Simulation summary

Crystal, Symmetry, Case, Functional, Remark, Result, experimental value
BiSbTe3, -, "two-dimensional structure, in-plane strain: +3.2%, biaxial", DFT (PBEsol), -, ⟨d_NN⟩ 3.064 Å; thickness d from the bottommost to the topmost atom 7.177 Å; shortest Bi nearest-neighbour distance 3.061 Å; maximum first-shell bond length around bismuth 3.241 Å, -
wurtzite ZnS, -, -, PBEsol+D3, -, compression modulus 88 GPa, bulk modulus = 76 GPa (single crystal)
Mg2Zn3S4Se, R3m, -, PET-OMAD-S (machine-learned potential), -, G_H 23.86 GPa; Young's modulus (Voigt–Reuss–Hill average) 63.70 GPa; C11 104.5 GPa; C12 47.23 GPa; C13 40.71 GPa; C33 112.9 GPa, -
LiBiCl4, -, two-dimensional structure, HSE06 hybrid DFT, -, calculated band-gap energy 3.86 eV, -
orthorhombic LaHfNO2, Pmma, at the lattice parameters of LaTiNO2, MS2, -, calculated min. direct gap 1.412 eV, unstrained LaHfNO2 (Pnma): band gap = 3.35 eV
monoclinic Ga2AlBN4, Pm, -, mBJ, -, harmonic mean of the directional hole effective masses 0.723 m₀, -
trigonal Cd3S2Se, P3m1, ε_biax = -3% in the (10-10) plane, DFT (PBEsol), -, average volume per atom 25.0 A^3/atom, -
cubic VCo2Ge, Fm-3m, -, DFT (PBE), -, average volume per atom 12.0 A^3/atom, -
In2AlPAs2, Imm2, +4.5% shear strain between [010] and [001], DFT (PBEsol), -, CBM effective mass 0.05 m₀, -
tetragonal Ag3Au5, I4/mmm, ε_biax = +1% in the (110) plane, EAM (force field), -, strain energy per atom 0.872 meV atom⁻¹; mean in-plane stress σ_∥ (positive = tensile) 0.804 GPa, -
cubic CuAlCr4S8, F-43m, -, DFT (PBE), -, magnetization M 0.86 μB per atom, -
trigonal Cu5Zn, P-3m1, ε_biax = +2.4% in the (11-20) plane, DFT (PBEsol), -, average volume per atom 12.0 A^3/atom, -
SnS2, -, "two-dimensional structure, in-plane strain: +1.5%, biaxial", DFT-LDA, -, CBM effective mass 0.36 m₀, -
trigonal Y3Al2InN6, P31m, -, DFT (PBEsol), -, harmonic mean of the directional hole effective masses 2.114 m₀; G_H 43.85 GPa; Young's modulus (Voigt–Reuss–Hill average) 118.6 GPa; C11 200.8 GPa; C12 98.59 GPa, -
γ''-FeN, -, "ε_[110] = -1.6%, uniaxial", PET-OMat-S (machine-learned potential), without LO-TO splitting, highest optical phonon frequency at Γ 615 cm-1, -
trigonal NbWSe3Te, P3m1, "(0001) in-plane biaxial strain of +2%, no out-of-plane cell relaxation", rev-vdW-DF2, -, ⟨d_NN⟩ 2.625 Å; shortest Te nearest-neighbour distance 2.745 Å; maximum first-shell bond length around tellurium 2.745 Å, -